DFT results

compound, space group, case, method, remark, result, expt.
rhombohedral molybdenum disulphide, -, -, BEEF-vdW, -, mean atomic volume 19.5 Å³/atom, volume = 17.68 Å³/atom (diffraction)
Cu2NiCoNbTi, No. 164, 2/2 superlattice, GGA-PBEsol, -, density of states within about 0.4 eV of the Fermi energy 0.921 states/eV per atom, -
inverse perovskite InSc3C, -, -, r2SCAN meta-GGA, -, density 4.612 g/cm^3; nearest-neighbor distance averaged over all atoms 2.464 angstrom; a-axis lattice constant 4.550 angstrom; C–neighbour distance averaged over the 6 closest atoms 2.275 angstrom, a = 4.54 Å (powder)
Li2MnBr4, Cmmm, -, HSE06 hybrid DFT, -, computed energy gap 4.27 eV, -
Ca6SeTeS4, No. 5, -, HSE06 hybrid DFT, -, mean atomic volume 25.2 Å³/atom, -
CsRbCd2SbBi, Pmm2, 1 + 1 superlattice, GGA-PBEsol, "doubtful: the k-mesh, or the interpolation on it, may be too coarse", density of states within about 0.4 eV of the Fermi energy 0.117 states/eV per atom, -
AuAg, No. 51, 1/1 superlattice, DFT-LDA, -, Debye temperature from elastic constants 207.9 K, -
ordered KTa0.5Nb0.5O3, No. 160, 1/1 superlattice, RS-DDH, -, computed energy gap 3.82 eV, KTa0.5Nb0.5O3 (alloy): band gap = 3.6 eV
MoTaC2, No. 187, 1/1 superlattice, rSCAN, -, mean atomic volume 10.9 Å³/atom, -
SnAlAu, No. 131, 1/1 superlattice, WC, -, mean atomic volume 22.0 Å³/atom, -
Zr2V3W, R-3m, -, HSE06 hybrid DFT, -, E_f 0.01 eV atom⁻¹, -
BaSrC4, Cm, 1 + 1 superlattice, HSE06 hybrid DFT, -, E_f -0.03 eV atom⁻¹, -
Cr2TiTe4, C2/m, -, HSE06 hybrid DFT, -, computed energy gap 0.00 eV, -
Cu2Sc3, No. 164, -, r²SCAN+SOC, -, E_f -0.12 eV atom⁻¹, -
AlWMoNb, No. 123, 2/2 superlattice, r²SCAN+SOC, -, density of states within about 0.4 eV of the Fermi energy 0.744 states/eV per atom, -
WVLa2N4, No. 123, 1/1 superlattice, PET-OMat-S (machine-learned potential), -, Hill shear modulus 119.9 GPa; VRH-averaged elastic modulus E 291.1 GPa; elastic stiffness c11 434.4 GPa; elastic stiffness c12 136.9 GPa; elastic stiffness c13 76.99 GPa; elastic stiffness c33 201.9 GPa, -
silicon phosphide, -, "nanosheet, parallel-stacked bilayer, P on top of P", rVV10, -, ionization potential 5.77 eV, -
TaBaO3, No. 221, -, MACE-MPA-0 (machine-learned potential), -, mean atomic volume 14.1 Å³/atom, -
Ta6AlGa, Amm2, 1 + 1 superlattice, GGA-PBEsol, -, E_f -0.15 eV atom⁻¹, -
RuLaGe, No. 129, -, AM05, doubtful: it includes the strain energy of another functional's geometry, E_f -0.66 eV atom⁻¹, -
Ag2Ba, No. 191, -, MS2, -, density of states within about 0.4 eV of the Fermi energy 0.443 states/eV per atom, -
Al2YLaO6, No. 123, 2/2 superlattice, DFT-LDA, -, mean atomic volume 10.1 Å³/atom, -
W3V, No. 71, -, SevenNet-0 (machine-learned potential), -, E_f -0.14 eV atom⁻¹, -
ordered Sc3Si0.5Ge0.5S2, No. 59, 2/2 superlattice, r2SCAN meta-GGA, -, mean atomic volume 18.8 Å³/atom, -